Calculated properties

Experiment gives F3 Hg1 Rb1 (Pm-3m) a = 4.47 Å. DFT-PBE gives F3 Hg1 Rb1 [Pm-3m] a lattice parameter a of 4.626 Å, a ρ of 5.755 g/cc, an average nearest-neighbor distance of 2.505 Å and a mean interatomic distance between mercury and its 6 nearest neighbouring atoms of 2.313 Å.